{"compound": "HfF4", "space_group": "I4/mmm", "system": "spin-paired calculation", "method": "r2SCAN", "enthalpy of formation [eV atom⁻¹]": -3.98, "observed": "HfF4 (C2/c): formation enthalpy -1929 kJ/mol, or -3.999 eV/atom"}
{"compound": "BaAg2MnV2O8(01-12) slab", "space_group": "P-3", "method": "r2SCAN+U", "ionization potential [eV]": 5.77}
{"compound": "Pr2Ni3Ga", "space_group": "R-3m", "method": "r2SCAN", "ρ [g/cc]": 8.45, "decomposition energy ΔE_d (compound minus competing phases) [meV/atom]": 107, "density of states at the Fermi level [per eV per atom]": 0.89}
{"compound": "Ge4As2Te7", "space_group": "R-3m", "method": "r2SCAN+D4", "ρ [g/cc]": 6.27, "decomposition energy ΔE_d (compound minus competing phases) [meV/atom]": 47, "observed": "density 6.3 g/cm³ (trigonal, X-ray density)"}
{"compound": "NaCl-type NdBi", "method": "r2SCAN", "cell volume per atom [A^3/atom]": 34.4, "observed": "volume 33.14 Å³/atom (diffraction)"}
{"compound": "SrPt4As6", "space_group": "C2/c", "method": "HSE06 with spin-orbit coupling", "minimum direct gap minus fundamental gap from HSE06 with spin-orbit coupling [eV]": 0.07, "SOC-induced band gap narrowing (HSE06) [eV]": -0.07}
{"compound": "Sr4Pd5Zn3", "space_group": "P-6m2", "system": "compare: mixture", "method": "LDA", "volume in the local-density approximation [A^3/atom]": 22.12, "E_f (LDA) [eV atom⁻¹]": -0.518}
{"compound": "Sc12Co6Al", "space_group": "Im-3", "method": "r2SCAN", "magnetization M [μ_B/atom]": 0.05}
{"compound": "Cr8Rh", "space_group": "I4/mmm", "method": "r2SCAN", "enthalpy of formation [eV atom⁻¹]": 0.02}
{"compound": "ZrSi2", "space_group": "Cmcm", "system": "temperature: 1600", "method": "PET-MAD", "maximum minus minimum axial CTE (300–1600 K, uMLIP MD) [×10⁻⁶ K⁻¹]": 7.7}
{"compound": "BaCuTe2", "space_group": "P4/nmm", "method": "r2SCAN", "enthalpy of formation [eV atom⁻¹]": -1.08}
{"compound": "AgBiSCl2", "space_group": "Cmcm", "method": "optB86b-vdW", "enthalpy of formation [eV atom⁻¹]": -0.74}
{"compound": "Zn2SiSe4", "space_group": "I-4", "system": "V_Zn^{×} center", "method": "r2SCAN+rVV10", "M_tot(with vacancy) − M_tot(pristine) [μB]": 2}
{"compound": "Cu2CdGeTe3Se(0 1 0) slab", "space_group": "Cm", "method": "RPBE", "remark": "on (010), next to Cd, Cu and Te", "DFT-RPBE energy of side-by-side H2 dissociation products [eV]": 0.75}
{"compound": "LiB6C", "space_group": "Amm2", "method": "HSE06", "computed energy gap [eV]": 2.05}
{"compound": "Hf4Ir2In5", "space_group": "P2/m", "method": "RPBE", "C adsorption energy (RPBE) [eV]": 1.552, "ΔE_ads(CH3) at the RPBE level [eV]": 0.08, "RPBE adsorption energy of C relative to that of CH3 [eV]": 1.48}